DFT results

Compound, Symmetry, Case, Functional, Calculated bandgap energy [eV], measured
cubic perovskite BaBiO3, -, -, PBEsol, 0.0, -
cooperite (PtS), -, +5.4% shear strain between [110] and [001], GW (G₀W₀@PBE), 1.2, "unstrained PtS (P42/mmc): optical gap = 1.4 eV (at an unstated temperature, by diffuse reflectance)"
Pb2HfTiO6, P4/mmm, at 2 GPa, PBE, 1.7, -
InBP2, P-3m1, -, optB88-vdW, 0.0, -
Zr3SiO8, Pmmm, -, r²SCAN, 1.9, -
chalcopyrite MgSiAs2, -, -, HSE06@PBE, 1.8, band gap = 1.83 eV
Ta2Nb2VMoN6, P-6, -, LDA, 0.0, -
thortveitite-type Lu2Si2O7, -, -, HSE06@PBE, 6.7, "optical gap = 7.15 eV (10 K, exciton peak in synchrotron VUV luminescence excitation)"
TiIn, P-6m2, -, LDA, 0.0, -
Li5TaSe5, C2/m, -, HSE06@PBE, 1.3, -
Ga2AlP3, I-4m2, at 4 GPa, PBE0@PBE, 2.8, -
Ba3ZrSn2O9, Cmmm, -2.25% biaxial strain in the (001) plane, PBE, 2.2, -
CoAgCu2, C2/m, +2% biaxial strain in the (001) plane, PBEsol, 0.0, -
CrVTe4, P2/m, +3.6% shear strain between [010] and [001], vdW-DF-cx, 0.0, -
SrCaPt3O8, R3m, -, HSE06@PBE, 2.6, -
AlGaPSb, Pm, on the lattice of AlGaPAs, HSE06@PBE, 0.7, -